PET-OMat-S (machine-learned potential) run on Ru3Ta (Pm-3m, #221), under uniaxial strain of +1.5% in the [110] direction finished: V/N = 14.9 Å³ per atom
DFT-PBEsol run on Ag4PdNiSn2 (Pm) finished: V/N = 16.7 Å³ per atom
DFT-PBE run on IrNa4O4 (I4/m, #87) finished: V/N = 14.0 Å³ per atom
PET-OMat-S (machine-learned potential) run on TiVO4 (Cmmm), +4.5% uniaxial strain along [001] finished: V/N = 10.6 Å³ per atom
TPSS run on MgO (P63mc, #186) finished: V/N = 12.1 Å³ per atom [measured: MgO (Fm-3m): volume 9.28 Å³/atom (77 K, diffraction)]
DFT-PBEsol run on CuTi (R-3m, #166) finished: V/N = 13.8 Å³ per atom [measured: CuTi (P4/mmm): volume 14.08 Å³/atom (diffraction)]
PET-OMat-S (machine-learned potential) run on Mg5O6Zn (Cmmm, #65), at 7.5 GPa finished: V/N = 9.3 Å³ per atom
SevenNet-0 (machine-learned potential) run on Al2As3Ga (I-4m2, #119) finished: V/N = 23.6 Å³ per atom